compound, symmetry, theory, remark, result, experiment
Dy2S3, Pnma, PBE0, 4f levels left out, calculated bandgap energy 2.15 eV, band gap 1.77 eV (orthorhombic)
NbMn2, P6_3/mmc, SCAN, in its own antiferromagnetic order, magnetic moment 0.00 μB per atom, -
geikielite (magnesium titanium trioxide), R-3, optB86b-vdW, -, atomic volume 10.3 A^3/atom, volume 10.25 Å³/atom (diffraction)
Bi4Si3O12 (bismuth orthosilicate), I-43d, rVV10, -, bulk modulus K 69 GPa, -